First-principles data

Q: What does PET-OMAD-S (machine-learned potential) give for TiWSiGe (Pmm2, no. 25)?
A: The atomic volume is 14.8 A^3/atom.

Task: estimate the CHGNet 0.3.0 (machine-learned potential) result for Pd8In3Sn (P-6m2, no. 187) (at 4 GPa).
Answer: atomic volume 16.6 A^3/atom

Task: estimate the HSE06@PBE result for a two-dimensional crystal of WSSe.
Answer: computed band gap 2.12 eV

Q: What does SevenNet-0 (machine-learned potential) give for Pd (Fm-3m)?
A: The atomic volume is 15.5 A^3/atom.
Experimentally, it has a volume of 14.75 Å³/atom (diffraction).

Q: What does r2SCAN+rVV10 give for WMo2 (P-3m1, no. 164) (+3.6% (0001) biaxial strain)?
A: The average DOS within approximately ±0.2 eV of the Fermi level is 0.530 states/eV per atom, the Fermi velocity averaged over the Fermi surface is 7.326 10⁵ m/s, the total energy per atom referenced to zero strain is 58.49 meV/atom and the mean in-plane stress σ_∥ (positive = tensile) is 15.76 GPa.

Q: What does GGA-PBE give for WTi2VO8 (C2/m, no. 12)?
A: The formation enthalpy is -2.55 eV/atom.

Q: What does GGA-PBEsol give for Cs2SnGeBr6 (P4/m, no. 83) (+1.6% (100) biaxial strain)?
A: The length of lattice vector c is 5.728 Å, the ρ_calc is 4.328 g/cc, the mean nearest-neighbour distance is 2.989 Å, the shortest center-to-vertex distance in the Br coordination polyhedron is 2.738 Å, the longest Br–neighbour distance in the first coordination sphere is 2.896 Å and the perpendicular strain ε_⊥ along the (100) normal is -1.464 %.

Task: estimate the vdW-DF-cx result for ZrSeTe (P63mc).
Answer: formation enthalpy -1.04 eV/atom

Q: What does GW (G0W0@PBE) give for CdZnSSe (P3m1)?
A: The computed minimum vertical band gap is 1.376 eV.
When Cd0.5Zn0.5S0.5Se0.5 (wurtzite, P63mc) is measured, the band gap is 2.43 eV (film, 300 K, optical transmission).

Task: estimate the r²SCAN result for HfWN2 (P-6m2, no. 187) (uniaxially strained by +3% along [1-100]).
Answer: atomic volume 11.1 A^3/atom

Q: What does GGA-PBE give for LuNi5 (P6/mmm, no. 191)?
A: The average DOS within approximately ±0.2 eV of the Fermi level is 1.023 states/eV per atom, the spin polarization around the Fermi energy is -33.20 % and the max. atomic spin moment m_s is 0.372 Bohr magnetons.

Task: estimate the GGA-PBEsol result for LiCaAlF6 (P-31m).
Answer: relative energy vs. P-31c ordering 325.6 meV/atom

Task: estimate the HSEsol result for GeSiO4 (Cmmm, no. 65).
Answer: computed minimum vertical band gap 4.623 eV

Q: What does MACE-MPA-0 (machine-learned potential) give for Nb4TiC2N3 (P-6m2) (remark: without LO-TO splitting)?
A: The highest phonon wavenumber at q = 0 (without LO–TO splitting) is 581 cm^-1.

Q: What does RPBE give for MnFePd3Ni3 (Amm2)?
A: The atomic volume is 13.5 A^3/atom.

Q: What does GGA-PBE give for tetragonal HfO2?
A: The static dielectric constant is 136.6.
When HfO2 (phase not stated) is measured, the static permittivity is 25 (298 K).